Computed values

CoPt3 (space group P4/nmm) was studied in BEEF-vdW (remark: doubtful: it includes the strain energy of another functional's geometry), where its enthalpy of formation equals 0.02 eV/atom.
Ag2Zn5Al (space group Pbam) (+3% biaxial strain in the (010) plane, other dimensions held) was studied in r2SCAN meta-GGA, where its average nearest-neighbour interatomic distance equals 2.718 angstrom, its minimum first-shell distance around Zn equals 2.715 angstrom and its longest Zn bond length in the first coordination shell equals 2.925 angstrom.
Within HSEsol, Cs4Au2PSb (space group Amm2) is found to have a computed band-gap energy of 1.41 eV.
SnBi4S7 (space group P-3m1) was studied in rev-vdW-DF2, where its electron effective mass equals 0.23 m₀.
Within DFT (PBEsol), CaCrS2 (space group P4/nmm) is found to have a magnetic moment of 0.91 Bohr magnetons per atom.
URhAl (space group P-62m) (+2.25% uniaxial strain along [0001]) was studied in DFT (PBEsol), where its mean atomic volume equals 18.0 Å3/atom. Experiment gives unstrained URhAl (P-62m) a volume of 18.79 Å³/atom (diffraction).
Within PET-OMat-S (machine-learned potential), Nb7Ge (space group I4/mmm) is found to have a mean atomic volume of 18.0 Å3/atom.
K2In2IBr5 (space group P1) was studied in DFT (PBEsol), where its lattice parameter a equals 7.876 angstrom, its lattice constant b equals 7.934 angstrom, its unit-cell parameter c equals 7.988 angstrom, its crystal density equals 3.807 g/cm3 and its average nearest-neighbour interatomic distance equals 2.874 angstrom.
Zn2Si2PSb2As (space group C2) (+1.5% biaxial strain in the (001) plane) was studied in DFT (PBEsol) (remark: doubtful: the gap is so narrow that the bands may be inverted), where its harmonic mean of the directional hole effective masses equals 0.091 m₀.
Mg2CdSn3O6 (space group Cm) was studied in r2SCANh, where its computed band-gap energy equals 2.56 eV.
Within r2SCAN meta-GGA, PbGe2Si5 (space group Pmm2) (at 2 GPa) is found to have a mean atomic volume of 22.2 Å3/atom.
Within v2-sregTM, SrLaRu2Ge2 (space group P4mm) (+4.5% shear strain between [100] and [001]) is found to have a DOS within ~0.2 eV of E_F of 0.746 states/eV per atom.